CdZnSeTe [Cc] was studied in PET-OMAD-S (machine-learned potential), where its heat of formation equals -0.49 eV per atom.
Within r2SCAN, Ru$_2$LaGeP [I4mm, #107] (+2% biaxial strain in the (001) plane, other dimensions held) is found to have a lowest zone-centre optic mode frequency (negative when imaginary) of 98.37 cm⁻¹.
Within HSE06, ZnIr$_2$V [P4/mmm, #123] (+2% biaxial strain in the (001) plane) is found to have a DOS near E$_F$ (about ±0.2 eV) of 0.451 states/eV per atom, an average Fermi velocity of 5.860 10⁵ m/s and a half-trace of the in-plane stress tensor (compression negative) of 6.306 GPa.
MgCd2HgTe4 [Amm2] was studied in PBEsol, where its effective mass of electrons equals 0.04 m₀.
Bi$_2$Pt$_2$Pd [R-3m, #166] (+2% biaxial strain in the (0001) plane) was studied in PBEsol, where its cell volume per atom equals 21.2 A^3/atom.
K4ZnSb2 [R-3m] was studied in vdW-DF-cx, where its cell volume per atom equals 42.1 A^3/atom.
TlLiCs$_2$Cl$_6$ [Fm-3m, #225] was studied in r2SCAN+D3(BJ)-ATM (remark: without LO-TO splitting), where its highest-frequency Γ mode without LO–TO splitting equals 270 cm⁻¹.
Within r2SCAN, Ge$_3$C [P-4m2, #115] is found to have a DOS near E$_F$ (about ±0.2 eV) of 0.059 states/eV per atom.
Within r2SCAN, InB3N4 [Cm] (-1% biaxial strain in the (001) plane) is found to have a lattice parameter a of 9.382 Å, a unit-cell edge length b of 2.627 Å, a c lattice constant of 5.733 Å, a density ρ of 4.918 g/cc, a mean NN distance of 1.561 Å and a minimum distance from N to its nearest neighbors of 1.465 Å.
HgMg$_3$S$_3$Se [Cm, #8] was studied in LDA, where its effective mass of electrons equals 0.16 m₀.
V$_2$Ba$_3$O$_8$ [R-3m, #166] (-0.75% uniaxial strain along [1-100]) was studied in PBEsol, where its cell volume per atom equals 15.4 A^3/atom. As measured, unstrained V2Ba3O8 (R-3m) has a volume of 15.70 Å³/atom (diffraction).
Au$_3$Ti [I4/mmm, #139] was studied in PBEsol, where its heat of formation equals -0.33 eV per atom.
Within AM05, LaSF [P4/nmm, #129] is found to have a heat of formation of -3.16 eV per atom.
Within r2SCAN+D3(BJ), AlTe [F-43m, #216] is found to have a DOS near E$_F$ (about ±0.2 eV) of 1.095 states/eV per atom, an average Fermi velocity of 4.572 10⁵ m/s and an energy per atom referenced to the R3m structure of 575.3 meV/atom.
Within r2SCAN, NiV [P4/mmm, #123] is found to have a heat of formation of -0.18 eV per atom.
AuScS$_2$ [R-3m, #166] was studied in PBEsol (remark: without LO-TO splitting), where its highest-frequency Γ mode without LO–TO splitting equals 419 cm⁻¹.
Within HSE06, yuanjiangite (SnAu) (+2% uniaxial strain along [1-100]) is found to have a lowest zone-centre optic mode frequency (negative when imaginary) of 50.57 cm⁻¹.
Within HSE06, InAu$_3$Sc$_4$ [R-3m, #166] (at 3 GPa) is found to have a cell volume per atom of 19.6 A^3/atom.
SnNiO$_3$ [R-3, #148] was studied in PBEsol (remark: without LO-TO splitting), where its highest-frequency Γ mode without LO–TO splitting equals 581 cm⁻¹.
Within LDA, Hg$_3$ZnTe$_4$ [Amm2, #38] is found to have a cell volume per atom of 32.2 A^3/atom.
Sn$_4$STe$_3$ [R-3m, #166] (+2% uniaxial strain along [11-20]) was studied in PBEsol (remark: doubtful: differences from other cells or methods may come from unequal k-meshes, smearings or other settings; without LO-TO splitting), where its highest-frequency Γ mode without LO–TO splitting equals 182 cm⁻¹.
Within HSE06, MgO [P3m1, #156] is found to have a theoretical VBM–CBM gap of 5.11 eV. As measured, MgO (Fm-3m) has a band gap of 7.7 eV (direct, optical).
Within HSE06, CuAlS2 [P63/mmc] (+2.4% uniaxial strain along [11-20], other dimensions held) is found to have a theoretical min. direct gap of 2.744 eV. As measured, unstrained CuAlS2 (chalcopyrite, I-42d) has a band gap of 3.5 eV (direct).
Within r2SCAN, Sn$_2$Pb$_3$SeTe$_4$ [I4mm, #107] is found to have a heat of formation of -0.43 eV per atom.